{"formula": "TaV2W3", "sg": "Cmmm", "xc": "LDA", "mean atomic volume [Å³ per atom]": 14.8}
{"formula": "Ga2NP", "sg": "R3m", "case": "ε_[0001] = -1.6%, uniaxial", "xc": "PBEsol", "mean atomic volume [Å³ per atom]": 15.4}
{"formula": "IrCo4Al7", "sg": "Pmmm", "case": "-1% biaxial strain in the (001) plane", "xc": "PET-OMat-S (machine-learned potential)", "mean atomic volume [Å³ per atom]": 14.7}
{"formula": "Rb2SeBr6", "sg": "Fm-3m", "xc": "PBE", "mean atomic volume [Å³ per atom]": 35.8}
{"formula": "Si4GeSn3", "sg": "Cmm2", "xc": "PBEsol", "mean atomic volume [Å³ per atom]": 25.3}
{"formula": "WZn6TeN8", "sg": "Pm", "xc": "LAK", "mean atomic volume [Å³ per atom]": 12.9}
{"formula": "hexagonal WC", "sg": "P-6m2", "case": "-4.5% biaxial strain in the (0001) plane", "xc": "PBEsol", "mean atomic volume [Å³ per atom]": 9.6, "experiment": "unstrained WC (P-6m2): volume = 10.32 Å³/atom (diffraction)"}
{"formula": "FeB", "sg": "Pnma", "case": "-1.2% uniaxial strain along [010]", "xc": "PBEsol", "mean atomic volume [Å³ per atom]": 7.7, "experiment": "unstrained FeB (Pnma): volume = 8.23 Å³/atom (300 K, diffraction)"}
{"formula": "Al3Nb4C6", "sg": "P6_3/mmc", "xc": "PBEsol", "mean atomic volume [Å³ per atom]": 11.1}
{"formula": "TaSbO5", "sg": "Cmmm", "case": "under 20 GPa pressure", "xc": "LDA", "mean atomic volume [Å³ per atom]": 15.4}
{"formula": "TiOHCl", "sg": "Pmm2", "xc": "SevenNet-0 (machine-learned potential)", "mean atomic volume [Å³ per atom]": 13.2}
{"formula": "Na3BN2", "sg": "P2_1/c", "case": "+0.8% (100) biaxial strain", "xc": "PBEsol", "mean atomic volume [Å³ per atom]": 13.8, "experiment": "unstrained Na3BN2 (P21/c): volume = 13.87 Å³/atom (diffraction)"}
{"formula": "YIn4N5", "sg": "Immm", "xc": "MACE-MPA-0+D3(BJ) (machine-learned potential)", "mean atomic volume [Å³ per atom]": 13.1}
{"formula": "AlB3As4", "sg": "Imm2", "case": "under 4.5 GPa pressure", "xc": "GFN1-xTB (tight binding)", "mean atomic volume [Å³ per atom]": 14.5}
{"formula": "zirconium silicate", "sg": "F-43m", "xc": "r2SCAN", "mean atomic volume [Å³ per atom]": 23.3, "experiment": "ZrSiO4 (I41/amd): volume = 10.94 Å³/atom (diffraction)"}
{"formula": "Hf3SrBa2O9", "sg": "Cmmm", "xc": "PBEsol", "mean atomic volume [Å³ per atom]": 14.1}